Simulation summary

MACE-MPA-0 (machine-learned potential) gives Cu<sub>3</sub>AgSr<sub>4</sub> (Pmm2, no. 25) a G<sub>H</sub> of 15.01 GPa, a VRH Young's modulus of 37.86 GPa, a VRH Poisson's ratio of 0.261, an aggregate compressional wave velocity V<sub>P</sub> of 3.208 km s⁻¹, a transverse acoustic velocity v<sub>T</sub> in polycrystalline form of 1.824 km s⁻¹ and a Θ<sub>D</sub> (elastic) of 194.6 K.

MACE-MPA-0 (machine-learned potential) predicts that RhCr (Amm2, no. 38) has a G<sub>H</sub> of 86.91 GPa, a VRH Young's modulus of 224.3 GPa, a VRH Poisson's ratio of 0.290, an aggregate compressional wave velocity V<sub>P</sub> of 5.484 km s⁻¹, a transverse acoustic velocity v<sub>T</sub> in polycrystalline form of 2.980 km s⁻¹ and a Θ<sub>D</sub> (elastic) of 419.4 K.

EAM (force field) predicts that AlZr<sub>6</sub>Mg (Amm2, no. 38) has a G<sub>H</sub> of 27.01 GPa, a VRH Young's modulus of 74.02 GPa, a maximum zone-centre phonon frequency ω<sub>max</sub> of the modelled cell of 300.3 cm^-1, an E − E(P4/mmm ordering) of -1.643 meV/atom, a VRH Poisson's ratio of 0.370 and an aggregate compressional wave velocity V<sub>P</sub> of 4.863 km s⁻¹.

PBEsol predicts that wurtzite mercury telluride (P6<sub>3</sub>mc, no. 186) has a G<sub>H</sub> of 13.64 GPa, a VRH Young's modulus of 36.87 GPa, an elastic modulus C<sub>11</sub> of 60.83 GPa, an elastic modulus C<sub>12</sub> of 35.61 GPa, an elastic modulus C<sub>13</sub> of 27.01 GPa and an elastic modulus C<sub>33</sub> of 72.63 GPa. In the lab, HgTe (F-43m) shows a shear modulus of 14.7 GPa and a Young's modulus of 39.4 GPa (290 K, Hill average from single-crystal stiffnesses).

r2SCAN gives Sb<sub>4</sub>N<sub>6</sub>O (Pnnm, no. 58) a G<sub>H</sub> of 22.68 GPa, a VRH Young's modulus of 60.93 GPa, a VRH Poisson's ratio of 0.343, an aggregate compressional wave velocity V<sub>P</sub> of 4.784 km s⁻¹ and a transverse acoustic velocity v<sub>T</sub> in polycrystalline form of 2.338 km s⁻¹.

PET-OMat-S+D3(BJ) (machine-learned potential) predicts that Na2LiAg3C6 (R32) has a G<sub>H</sub> of 13.59 GPa, a VRH Young's modulus of 35.47 GPa, an elastic modulus C<sub>11</sub> of 25.18 GPa, an elastic modulus C<sub>12</sub> of 18.24 GPa, an elastic modulus C<sub>13</sub> of -6.41 GPa and an elastic modulus C<sub>33</sub> of 308.6 GPa.

Stillinger-Weber (force field) predicts that Hg3Zn4Te7 (Cm) has a G<sub>H</sub> of 17.32 GPa, a VRH Young's modulus of 46.36 GPa, a VRH Poisson's ratio of 0.338, an aggregate compressional wave velocity V<sub>P</sub> of 3.223 km s⁻¹, a transverse acoustic velocity v<sub>T</sub> in polycrystalline form of 1.594 km s⁻¹ and a Θ<sub>D</sub> (elastic) of 170.4 K.

MACE-MPA-0 (machine-learned potential) gives In<sub>2</sub>Eu (Imma, no. 74) (at the lattice parameters of EuCd<sub>2</sub>) (remark: doubtful: it relaxed to a cell whose proportions differ from the given one's by over 8%) a G<sub>H</sub> of 23.07 GPa, a VRH Young's modulus of 58.14 GPa, a VRH Poisson's ratio of 0.260, an aggregate compressional wave velocity V<sub>P</sub> of 3.085 km s⁻¹, a transverse acoustic velocity v<sub>T</sub> in polycrystalline form of 1.757 km s⁻¹ and a Θ<sub>D</sub> (elastic) of 190.9 K.

rVV10 predicts that Pb2GeBr6 (R-3m) has a G<sub>H</sub> of 8.38 GPa, a VRH Young's modulus of 21.93 GPa, an elastic modulus C<sub>11</sub> of 35.01 GPa, an elastic modulus C<sub>12</sub> of 13.24 GPa and an elastic modulus C<sub>13</sub> of 13.61 GPa.

PET-MAD-S 1.6 (machine-learned potential) predicts that MoW<sub>2</sub>SiC<sub>4</sub> (P3m1, no. 156) (P3m1-ordered, unlike-pair fraction 30%) has a G<sub>H</sub> of 44.12 GPa, a VRH Young's modulus of 124.7 GPa, an elastic modulus C<sub>11</sub> of 317.3 GPa, an elastic modulus C<sub>12</sub> of 163.6 GPa, an elastic modulus C<sub>13</sub> of 184.1 GPa and an elastic modulus C<sub>33</sub> of 520.7 GPa.

MACE-MPA-0 (machine-learned potential) predicts that WFe3 (P4/mmm) has a G<sub>H</sub> of 74.32 GPa, a VRH Young's modulus of 198.1 GPa, an elastic modulus C<sub>11</sub> of 255.7 GPa, an elastic modulus C<sub>12</sub> of 172.2 GPa, an elastic modulus C<sub>13</sub> of 165.7 GPa and an elastic modulus C<sub>33</sub> of 259.2 GPa.

PET-OMAD-S (machine-learned potential) predicts that Au<sub>4</sub>Pd (Immm, no. 71) has a G<sub>H</sub> of 30.14 GPa, a VRH Young's modulus of 85.39 GPa, a VRH Poisson's ratio of 0.416, an aggregate compressional wave velocity V<sub>P</sub> of 3.411 km s⁻¹, a transverse acoustic velocity v<sub>T</sub> in polycrystalline form of 1.290 km s⁻¹ and a Θ<sub>D</sub> (elastic) of 171.5 K.